First-principles data

Within DFT (PBE), ordered Ge₀.₂₅Si₀.₇₅O₂ [P321, #150] (ordered, space group P321, 50% unlike pairs) is found to have a volume of 16.7 Å³/atom. A sheet of Ga6Te3Se2S was studied in DFT (r2SCAN) (remark: doubtful), where its ionization energy equals 4.70 eV. ReVNb₂ [P2/m, #10] (under uniaxial strain of +1% in the [010] direction) was studied in rev-vdW-DF2, where its density of states within about 0.2 eV of the Fermi level equals 0.751 states/eV per atom and its mean Fermi velocity equals 5.041 10⁵ m/s. MgZnTe2 [P3m1] was studied in DFT (PBEsol), where its volume equals 30.5 Å³/atom. Within DFT (PBE), NaBiTi2O6 [C2/m] (+1% biaxial strain in the (100) plane) is found to have a mean electron effective mass of 1.68 m_e. Within optB88-vdW, InGa2AlO6 [Cm] is found to have a mean electron effective mass of 0.25 m_e. Within GW (G₀W₀@PBE), cubic double perovskite AlSr₂SbO₆ is found to have a theoretical smallest direct gap of 3.849 eV. Cr₂F₅ [C2/c, #15] (ferromagnetically ordered) was studied in DFT (LDA), where its net magnetic moment equals 1.00 μB/atom. ordered In₀.₁₂₅Al₀.₈₇₅N [Cm, #8] was studied in MACE-MPA-0 (machine-learned potential), where its volume equals 11.3 Å³/atom. WSTe [Cm, #8] was studied in DFT (LDA), where its hole mass (harmonic mean over directions) equals 1.018 m_e. TiZrSr₂O₆ [Pmm2, #25] was studied in hybrid DFT (HSE06), where its theoretical band gap equals 4.12 eV. low quartz (SiO₂) ((0001)-plane biaxial strain: -1%) was studied in DFT (r2SCAN), where its energy relative to the unstrained cell equals 1.092 meV/atom and its mean in-plane stress, positive in tension equals -0.954 GPa. PbZnNa₂O₄ [C222₁, #20] was studied in DFT (PBEsol), where its theoretical band gap equals 0.82 eV. Within hybrid DFT (HSE06), Li₃SbO₄ [Pmn2₁, #31] (at 3 GPa) is found to have a theoretical smallest direct gap of 4.463 eV. In₄Au [Ccce, #68] was studied in LAK, where its density of states within about 0.2 eV of the Fermi level equals 0.368 states/eV per atom. Within DFT (PBE), ScLiF₄ [R-3m, #166] is found to have an elastic constant C33 of 75.76 GPa, an elastic constant C44 of 31.27 GPa, a Poisson's ratio (Hill average) of 0.339, a longitudinal speed of sound in a polycrystal of 5.509 km/s, a transverse speed of sound in a polycrystal of 2.720 km/s and an elastic Debye temperature of 402.7 K. alpha-MgCl₂ (at 1 GPa) was studied in BLYP+D3(BJ) (remark: without LO-TO splitting), where its highest zone-center phonon frequency equals 369 cm-1. In experiments on AlGaO3 (alloy, R-3c), the band gap is 6.45 eV (film, XPS energy-loss onset). Within PBE0@PBE, AlGaO₃ [Cm, #8] ((100)-plane biaxial strain: +1%) is found to have a theoretical smallest direct gap of 5.806 eV. Mg3ZnO4 [Pm-3m] (+2.4% shear strain between [001] and [110]) was studied in PET-OMAD-S (machine-learned potential) (remark: without LO-TO splitting), where its highest zone-center phonon frequency equals 524 cm-1. PbSnO₂ [P4mm, #99] ((001)-plane biaxial strain: -4.5%) was studied in hybrid DFT (HSE06), where its theoretical smallest direct gap equals 2.434 eV. AlAuCu₂ [Fm-3m, #225] (at 5 GPa) was studied in DFT (PBEsol), where its lattice constant a equals 5.949 Å, its density equals 11.07 g/cm³, its mean distance to the nearest neighbour equals 2.576 Å, its shortest distance from Cu to its first shell of neighbours equals 2.576 Å, its longest distance from Cu to its first shell of neighbours equals 2.576 Å and its change in volume equals -2.943 %. ZnK₂O₂ [Immm, #71] was studied in SCAN, where its volume equals 17.4 Å³/atom. Within DFT (PBEsol), SnMg₂SiN₄ [I-4, #82] ((001)-plane biaxial strain: +3%) is found to have an energy relative to the unstrained cell of 8.673 meV/atom and a mean in-plane stress, positive in tension of 3.723 GPa. VTiNb₂O₈ [Cm, #8] (under uniaxial strain of +0.75% in the [010] direction) was studied in MACE-MPA-0 (machine-learned potential), where its volume equals 13.5 Å³/atom. Experimentally, unstrained K2SiF6 (Fm-3m) has an optical gap of 9.6 eV (powder, 7.3 K, exciton peak in synchrotron VUV luminescence excitation spectrum). cubic K₂SiF₆ (under uniaxial strain of -0.8% in the [001] direction) was studied in HSE06@PBE, where its theoretical smallest direct gap equals 9.462 eV. When unstrained BiSBr (SbSI type, Pnma) is measured, the band gap is 1.88 eV. demicheleite-(Br) (BiSBr) [Pnma] (-4.5% biaxial strain in the (100) plane, other dimensions held) was studied in r²SCAN+D4, where its theoretical band gap equals 2.05 eV. Within HSE06@PBE, PbHg4S5 [Imm2] (-1% biaxial strain in the (100) plane) is found to have a theoretical smallest direct gap of 1.444 eV. moissanite-6H (SiC) (input structure in space group P63mc) was studied in DFT (PBEsol), where its energy relative to the R3m structure equals -628.7 meV/atom. CsPb2Cl5 [I4/mcm] (at 3 GPa) was studied in GLLB-SC, where its mean electron effective mass equals 0.55 m_e. GeSnBr₂I₂ [R3m, #160] (uniaxial strain ∥ [1-100]: +2.4%, transverse dimensions constant) was studied in rev-vdW-DF2, where its mean electron effective mass equals 0.37 m_e. Sr2BiTaO6 [R-3] (+3% biaxial strain in the (0001) plane) was studied in hybrid DFT (HSE06), where its theoretical smallest direct gap equals 3.249 eV. Within DFT (PBEsol), SbTiNbO6 [P-1] (+0.5% biaxial strain in the (001) plane) is found to have a hole mass (harmonic mean over directions) of 0.919 m_e, an energy relative to the unstrained cell of 0.281 meV/atom and a mean in-plane stress, positive in tension of 1.062 GPa.